Computed values

According to r²SCAN+rVV10, LaIn2I5 (P21/m) has an electron density-of-states effective mass of 4.30 m_e, an effective electron mass mn* in the direction of lowest mass of 3.18 m_e, an interband spacing to the next-higher band at the electron band edge of 0.18 eV, a DOS effective mass md* for holes of 1.07 m_e, a mh* along the lightest direction of 0.30 m_e and a hole effective mass in the heaviest direction of 8.74 m_e. According to r2SCAN, AgHg2AsCl2 (I-42d) has an electron density-of-states effective mass of 0.20 m_e, an effective electron mass mn* in the direction of lowest mass of 0.20 m_e, a largest principal value of the conduction-band effective mass tensor of 0.24 m_e, an interband spacing to the next-higher band at the electron band edge of 2.76 eV, a DOS effective mass md* for holes of 1.45 m_e and a mh* along the lightest direction of 1.49 m_e. According to r²SCAN+rVV10, monoclinic Li₃PbI₅ (Cm) has an electron density-of-states effective mass of 2.96 m_e, an effective electron mass mn* in the direction of lowest mass of 0.09 m_e, a largest principal value of the conduction-band effective mass tensor of 37.92 m_e, an interband spacing to the next-higher band at the electron band edge of 1.30 eV, a DOS effective mass md* for holes of 1.09 m_e and a mh* along the lightest direction of 0.29 m_e. At the r2SCAN level, orthorhombic CaNb₂O₄ (Pbcm) shows an electron density-of-states effective mass of 2.14 m_e, an effective electron mass mn* in the direction of lowest mass of 0.96 m_e, a largest principal value of the conduction-band effective mass tensor of 1.77 m_e, an interband spacing to the next-higher band at the electron band edge of 0.37 eV, a DOS effective mass md* for holes of 0.70 m_e and a mh* along the lightest direction of 0.61 m_e. At the r2SCAN level, PbSn2GeS4 (R3m) shows an electron density-of-states effective mass of 0.86 m_e, an effective electron mass mn* in the direction of lowest mass of 0.28 m_e, a largest principal value of the conduction-band effective mass tensor of 0.30 m_e, an interband spacing to the next-higher band at the electron band edge of 1.21 eV, a DOS effective mass md* for holes of 0.47 m_e and a mh* along the lightest direction of 0.17 m_e. At the r²SCAN+rVV10 level, trigonal Ca₂SBr₂ (P3̄m1) shows an electron density-of-states effective mass of 1.66 m_e, an effective electron mass mn* in the direction of lowest mass of 0.55 m_e, a largest principal value of the conduction-band effective mass tensor of 1.22 m_e, an interband spacing to the next-higher band at the electron band edge of 2.01 eV, a DOS effective mass md* for holes of 1.43 m_e and a mh* along the lightest direction of 0.67 m_e. According to r2SCAN, cubic TlBa₂NbO₆ (Fm3̄m) has an electron density-of-states effective mass of 0.70 m_e, an effective electron mass mn* in the direction of lowest mass of 0.34 m_e, a largest principal value of the conduction-band effective mass tensor of 0.34 m_e, an interband spacing to the next-higher band at the electron band edge of 1.32 eV, a DOS effective mass md* for holes of 8.76 m_e and a mh* along the lightest direction of 0.77 m_e. At the r²SCAN+rVV10 level, hexagonal GaTe (P63/mmc) shows an electron density-of-states effective mass of 0.59 m_e, an effective electron mass mn* in the direction of lowest mass of 0.26 m_e, a largest principal value of the conduction-band effective mass tensor of 0.30 m_e, an interband spacing to the next-higher band at the electron band edge of 0.74 eV, a DOS effective mass md* for holes of 0.47 m_e and a mh* along the lightest direction of 0.12 m_e. When GaTe (C2/m) is measured, the hole mass is 0.6 m_e (single crystal, density-of-states mass from a fit to Hall data). At the r2SCAN level, trigonal CaAs₂O₆ (P3̄1m) shows an electron density-of-states effective mass of 0.49 m_e, an effective electron mass mn* in the direction of lowest mass of 0.44 m_e, a largest principal value of the conduction-band effective mass tensor of 0.67 m_e, an interband spacing to the next-higher band at the electron band edge of 1.74 eV, a DOS effective mass md* for holes of 17.86 m_e and a mh* along the lightest direction of 3.76 m_e. According to r2SCAN, tetragonal NaMnAs (P4/nmm) has an electron density-of-states effective mass of 2.60 m_e, an effective electron mass mn* in the direction of lowest mass of 1.27 m_e, a largest principal value of the conduction-band effective mass tensor of 1.60 m_e, an interband spacing to the next-higher band at the electron band edge of 0.00 eV, a DOS effective mass md* for holes of 2.58 m_e and a mh* along the lightest direction of 0.47 m_e. At the r2SCAN level, tetragonal LuSbO₄ (I4₁/a) shows an electron density-of-states effective mass of 0.38 m_e, an effective electron mass mn* in the direction of lowest mass of 0.37 m_e, a largest principal value of the conduction-band effective mass tensor of 0.42 m_e, an interband spacing to the next-higher band at the electron band edge of 2.50 eV, a DOS effective mass md* for holes of 17.36 m_e and a mh* along the lightest direction of 4.20 m_e. At the r2SCAN level, β-tin(II) sulfide (Cmcm) shows an electron density-of-states effective mass of 0.39 m_e, an effective electron mass mn* in the direction of lowest mass of 0.08 m_e, a largest principal value of the conduction-band effective mass tensor of 1.00 m_e, an interband spacing to the next-higher band at the electron band edge of 3.35 eV, a DOS effective mass md* for holes of 0.28 m_e and a mh* along the lightest direction of 0.06 m_e. In experiments on SnS (Pnma), the electron mass is 0.45 m_e (density-of-states, approximate). In experiments on SnS (orthorhombic, Pnma), the hole mass is 0.95 m_e (density-of-states). At the r²SCAN+D4 level, monoclinic HgSb₂S₄ (C2/m) shows an electron density-of-states effective mass of 0.52 m_e, a smallest splitting between the lowest and next conduction bands near the conduction band minimum of 1.04 eV, an effective electron mass mn* in the direction of lowest mass of 0.41 m_e, a largest principal value of the conduction-band effective mass tensor of 0.86 m_e, an interband spacing to the next-higher band at the electron band edge of 1.21 eV and a DOS effective mass md* for holes of 0.76 m_e. At the r²SCAN+rVV10 level, tetragonal magnesium indium telluride (MgIn₂Te₄) (P4̄2m) shows an electron density-of-states effective mass of 0.17 m_e, an effective electron mass mn* in the direction of lowest mass of 0.16 m_e, a largest principal value of the conduction-band effective mass tensor of 0.21 m_e, an interband spacing to the next-higher band at the electron band edge of 0.16 eV, a DOS effective mass md* for holes of 2.07 m_e and a mh* along the lightest direction of 0.73 m_e. At the r²SCAN+rVV10 level, RbFeSe2 (C2/c) shows an electron density-of-states effective mass of 4.58 m_e, an effective electron mass mn* in the direction of lowest mass of 2.16 m_e, a largest principal value of the conduction-band effective mass tensor of 11.54 m_e, an interband spacing to the next-higher band at the electron band edge of 0.13 eV, a DOS effective mass md* for holes of 1.74 m_e and a mh* along the lightest direction of 0.63 m_e. At the r²SCAN+rVV10 level, Bi6O4S5 (I4/mmm) shows an electron density-of-states effective mass of 1.19 m_e, an effective electron mass mn* in the direction of lowest mass of 0.17 m_e, an interband spacing to the next-higher band at the electron band edge of 0.16 eV, a DOS effective mass md* for holes of 5.25 m_e, a mh* along the lightest direction of 0.60 m_e and a splitting between the top two valence bands at the VBM of 0.05 eV.